Compound & Space group & System & Method & Remark & Calculated lowest direct band-gap energy E_dir [eV] & observed \\
\hline
alpha-Bi2Se3 & - & two-dimensional (2D) nanosheet, 2-layer & r2SCAN & - & 0.750 & Bi2Se3 (tetradymite-type, 2 quintuple layers, R-3m): optical gap = 0.8 eV (few layers, film, 2 layers, optical absorption) \\
SnGeF4 & P21 & two-dimensional (2D) nanosheet, 1L & rVV10 & - & 4.095 & - \\
anti-CdCl2-type Cs2O & - & (11-20) face, 14.4 Å thin film & HSE06@PBE & - & 2.155 & bulk Cs2O (R-3m): smallest direct gap = 2.2 eV (powder, 4.2 K, optical absorption) \\
alpha-PbF2 & Pnma & (010) face, 3.9 Å thin film & HSE06@PBE & - & 5.977 & bulk PbF2 (cubic, Fm-3m): band gap = 5.0 eV \\
PbSbAsO6 & P312 & (11-20) face, 5.2 Å thin film & PBE & - & 2.856 & - \\
Ge4SSeTe2 & Pm & two-dimensional (2D) nanosheet, 1L & HSE06@PBE & - & 1.161 & - \\
Al3PSb2 & Imm2 & (100) face, 6.3 Å thin film & HSE06@PBE & - & 0.853 & - \\
HP3-SiS2 & - & (110) face, 13.3 Å thin film & PBE0@PBE & - & 4.253 & - \\
WMoTe4 & Cm & - & PBE0@PBE & - & 2.135 & - \\
gamma-InSe & R3m & two-dimensional (2D) nanosheet, 3-layer & PBE+D3(BJ) & - & 0.829 & bulk InSe (rhombohedral, R3m): smallest direct gap = 1.35 eV \\
Cu2O & Pn-3m & (111) surface, 4.9 Å film & HSE03 & - & 1.810 & bulk Cu2O (Pn-3m): band gap = 2.1 eV (direct) \\
Ag3In2BiO6 & C2/m & (010) face, 15.3 Å thin film & r2SCAN & - & 1.933 & - \\
InAlP2 & Pmc21 & - & PBEsol & - & 1.593 & Al0.5In0.5P (alloy, F-43m): smallest direct gap = 2.61 eV (film, 6e+17 carriers per cm³, p-type cladding layer in laser structure, photoreflectance) \\
Hg2STe & R3m & (11-20) face, 6.6 Å thin film & LDA & - & 0.808 & - \\
In3Ga2P3As2 & R3m & - & PBEsol & doubtful: the gap is so narrow that the bands may be crossed or inverted & 0.060 & - \\
BiSbTe3 & R3m & two-dimensional (2D) nanosheet, 3-layer & r²SCAN+D4 & - & 0.472 & - \\
Ga2TeSe & P3m1 & sheet, 1 layer & LDA & - & 1.225 & GaTe0.5Se0.5 (alloy, monoclinic, C2/m): band gap = 1.8 eV (nanostructure, photoluminescence) \\
GeSiO4 & Pmn21 & (100) face, 6.9 Å thin film & PBE0@PBE & - & 3.862 & - \\
AlAs & - & (110) face, 10.1 Å thin film & HSE06@PBE & - & 1.982 & bulk AlAs (zinc blende, F-43m): smallest direct gap = 2.9 eV (photoresponse of surface barrier contact) \\
InGaAlP3 & Imm2 & - & PBE & - & 1.358 & - \\
Ga2Al3Sb5 & Cm & (11-20) face, 6.5 Å thin film & r2SCAN & - & 0.495 & - \\
GaP & - & (110) face, 15.4 Å thin film & LDA & - & 1.633 & bulk GaP (F-43m): smallest direct gap = 2.76 eV (300 K) \\
Cd4SSeTe2 & Cm & (010) surface, 6.6 Å film & PBE & - & 1.562 & - \\
ThPdSn & F-43m & - & HSE06 & - & 0.785 & - \\
Sn2SSe & R-3m & (11-20) face, 4.2 Å thin film & PBEsol & - & 1.495 & - \\
Sb2Se3 & Pnma & two-dimensional (2D) nanosheet, 2-layer & HSEsol & - & 1.329 & bulk Sb2Se3 (orthorhombic, Pnma): smallest direct gap = 1.17 eV (298 K) \\
t-HfO2 & - & (100) face, 7.2 Å thin film & WC & - & 3.725 & bulk HfO2 (phase not stated): smallest direct gap = 5.9 eV \\
Ge2Si3 & C2/m & - & PBE & - & 0.793 & - \\
ZrS2 & P21/c & (001) face, 6.2 Å thin film & HSE06@PBE & - & 2.208 & - \\
RbKBrI & P4/mmm & (110) face, 10.6 Å thin film & HSE03 & - & 4.782 & - \\
rock salt SrS & Fm-3m & (110) face, 4.2 Å thin film & HSE06@PBE & - & 3.550 & bulk SrS (NaCl structure, Fm-3m): smallest direct gap = 4.83 eV (2 K, at X) \\
alpha-quartz SiO2 & P3221 & (0001) surface, 9.1 Å film & PBE0@PBE & - & 6.473 & bulk SiO2 (P42/mnm): optical gap = 8.75 eV (single crystal, 290 K, optical absorption threshold) \\